First-principles data

[DFT (PBE)] CoNi3Si8 (C2/m, monoclinic), biaxial ε_∥ = -0.75%, (010) plane: unit-cell parameter a = 12.59 Å, lattice parameter b = 3.855 Å, lattice parameter c = 6.559 Å, volumetric mass density = 4.873 g/cm³, mean distance to the closest neighbouring atom = 2.314 Å, shortest center-to-vertex distance in the Si coordination polyhedron = 2.300 Å
[DFT (PBE)] Ta2NbMn8Al (P3m1, trigonal): unit-cell parameter a = 4.764 Å, lattice parameter c = 7.864 Å
[DFT (r2SCAN)] TiSi2GeO8 (P-1, triclinic), pressure: 12 GPa: unit-cell parameter a = 4.294 Å, lattice parameter b = 5.067 Å, lattice parameter c = 5.078 Å, volumetric mass density = 4.982 g/cm³, mean distance to the closest neighbouring atom = 1.776 Å
[DFT (PBE)] Ba2BiTaO6 (P4/mmm), at 8 GPa: unit-cell parameter a = 4.242 Å, lattice parameter c = 8.505 Å, volumetric mass density = 8.253 g/cm³, mean distance to the closest neighbouring atom = 2.235 Å, shortest center-to-vertex distance in the O coordination polyhedron = 1.922 Å, longest O–X distance (X = first-shell neighbor) = 2.121 Å
[PBE+U] GdAu4Al8Si (I4/mmm, tetragonal): unit-cell parameter a = 6.020 Å, lattice parameter c = 28.94 Å [observed: a = 5.979, c = 28.627 Å (X-ray diffraction)]
[DFT (PBEsol)] TiSiC2 (P6_3mc, hexagonal): unit-cell parameter a = 3.222 Å, lattice parameter c = 10.27 Å, volumetric mass density = 3.595 g/cm³, mean distance to the closest neighbouring atom = 1.912 Å
[DFT (PBE)] Pr3Co6Cd2 (Im-3m, cubic): unit-cell parameter a = 9.326 Å
[DFT (PBE)] Au3CuSn4 (C2/m, monoclinic), biaxial ε_∥ = -3%, (001) plane: unit-cell parameter a = 12.91 Å, lattice parameter b = 4.254 Å, lattice parameter c = 7.707 Å, volumetric mass density = 10.56 g/cm³, mean distance to the closest neighbouring atom = 2.718 Å, shortest center-to-vertex distance in the Cu coordination polyhedron = 2.610 Å
[DFT (PBE)] FeZnPBr (Pm): unit-cell parameter a = 6.907 Å, lattice parameter b = 3.452 Å, lattice parameter c = 7.133 Å, volumetric mass density = 5.143 g/cm³, mean distance to the closest neighbouring atom = 2.443 Å, lattice angle β of the conventional cell = 118.2 deg
[DFT (PBE)] ordered Ta0.2Nb0.8C (R-3m, rhombohedral), biaxial ε_∥ = +4.5%, (0001) plane: unit-cell parameter a = 3.311 Å, lattice parameter c = 37.61 Å, volumetric mass density = 8.544 g/cm³, mean distance to the closest neighbouring atom = 2.280 Å, shortest center-to-vertex distance in the C coordination polyhedron = 2.276 Å, longest C–X distance (X = first-shell neighbor) = 2.303 Å
[PBE+U] BaMnF6 (Cmme, orthorhombic): unit-cell parameter a = 8.218 Å, lattice parameter b = 10.80 Å, lattice parameter c = 5.357 Å
[DFT (PBEsol)] NiCu3 (Cmmm, orthorhombic), biaxial ε_∥ = -2.4%, (100) plane: unit-cell parameter a = 5.140 Å, lattice parameter b = 6.843 Å, lattice parameter c = 2.452 Å, volumetric mass density = 9.601 g/cm³, mean distance to the closest neighbouring atom = 2.452 Å, shortest center-to-vertex distance in the Cu coordination polyhedron = 2.452 Å
[PBE+D3(BJ)] TiSn2PtS8 (P2/m, monoclinic): unit-cell parameter a = 6.266 Å, lattice parameter b = 3.573 Å, lattice parameter c = 10.83 Å, volumetric mass density = 5.048 g/cm³, mean distance to the closest neighbouring atom = 2.451 Å, lattice angle β of the conventional cell = 90.17 deg
[r2SCAN+D3(BJ)] nevskite (BiSe) (P-3m1, trigonal), biaxial ε_∥ = +0.5%, (0001) plane: unit-cell parameter a = 4.235 Å, lattice parameter c = 23.22 Å, volumetric mass density = 7.952 g/cm³, mean distance to the closest neighbouring atom = 2.928 Å, shortest center-to-vertex distance in the Se coordination polyhedron = 2.863 Å, longest Se–X distance (X = first-shell neighbor) = 3.100 Å [observed: unstrained BiSe (P-3m1): a = 5.99 Å (298 K); unstrained BiSe (nevskite, P-3m1): density 8.31 g/cm³]
[PBE+D3(BJ)] Bi2Sb2Se3Te3 (R3m), +1% uniaxial strain along [1-100]: unit-cell parameter a = 4.235 Å, lattice parameter c = 58.03 Å, volumetric mass density = 7.123 g/cm³, mean distance to the closest neighbouring atom = 2.983 Å, shortest center-to-vertex distance in the Sb coordination polyhedron = 2.981 Å, longest Sb–X distance (X = first-shell neighbor) = 3.026 Å
[DFT (LDA)] FeCoNi2 (Cm), +3% biaxial strain in the (001) plane: unit-cell parameter a = 8.289 Å, lattice parameter b = 2.487 Å, lattice parameter c = 4.170 Å, volumetric mass density = 9.166 g/cm³, mean distance to the closest neighbouring atom = 2.419 Å, shortest center-to-vertex distance in the Fe coordination polyhedron = 2.425 Å
[DFT (PBEsol)] ordered Sn1.5Ge1.5N4 (Pm, monoclinic), biaxial ε_∥ = +2%, (001) plane: unit-cell parameter a = 8.434 Å, lattice parameter b = 3.306 Å, lattice parameter c = 8.392 Å, volumetric mass density = 5.595 g/cm³, mean distance to the closest neighbouring atom = 1.900 Å, shortest center-to-vertex distance in the Sn coordination polyhedron = 1.997 Å
[PBE+U] Gd2Rh5CoB2 (P4/mbm, tetragonal): unit-cell parameter a = 9.533 Å, lattice parameter c = 3.193 Å
[PBE+D3(BJ)] BiSbTe3 (R3m, rhombohedral): unit-cell parameter a = 4.330 Å, lattice parameter c = 30.05 Å, volumetric mass density = 7.287 g/cm³, mean distance to the closest neighbouring atom = 3.063 Å
[DFT (r2SCAN)] Sr2HfLaO6 (Fm-3m, cubic): unit-cell parameter a = 8.662 Å, volumetric mass density = 6.016 g/cm³, mean distance to the closest neighbouring atom = 2.271 Å
[DFT (PBE)] TiPtSi (Pnma, orthorhombic), biaxial ε_∥ = -0.8%, (001) plane: unit-cell parameter a = 6.323 Å, lattice parameter b = 3.786 Å, lattice parameter c = 7.441 Å, volumetric mass density = 10.11 g/cm³, mean distance to the closest neighbouring atom = 2.482 Å, shortest center-to-vertex distance in the Ti coordination polyhedron = 2.640 Å [observed: TiPtSi (Pnma): a = 6.336, b = 3.802, c = 7.337 Å (powder XRD, on the paper's own axes)]
[DFT (PBEsol)] NiCu3Al3 (Cm, monoclinic): unit-cell parameter a = 8.742 Å, lattice parameter b = 3.099 Å, lattice parameter c = 6.408 Å, volumetric mass density = 6.333 g/cm³, mean distance to the closest neighbouring atom = 2.480 Å, lattice angle β of the conventional cell = 94.03 deg
[DFT (PBEsol)] Ca2TiSnO6 (P4/mmm, tetragonal), pressure: 4 GPa: unit-cell parameter a = 5.516 Å, lattice parameter c = 3.917 Å, volumetric mass density = 4.775 g/cm³, mean distance to the closest neighbouring atom = 2.090 Å, mean distance between the calcium site and the 12 closest atoms = 2.762 Å
[DFT (PBEsol)] ordered Mg0.5Zn0.5O (P3m1, trigonal), biaxial ε_∥ = -4.5%, (0001) plane: unit-cell parameter a = 3.120 Å, lattice parameter c = 5.362 Å, volumetric mass density = 4.469 g/cm³, mean distance to the closest neighbouring atom = 1.941 Å, shortest center-to-vertex distance in the O coordination polyhedron = 1.927 Å, longest O–X distance (X = first-shell neighbor) = 1.960 Å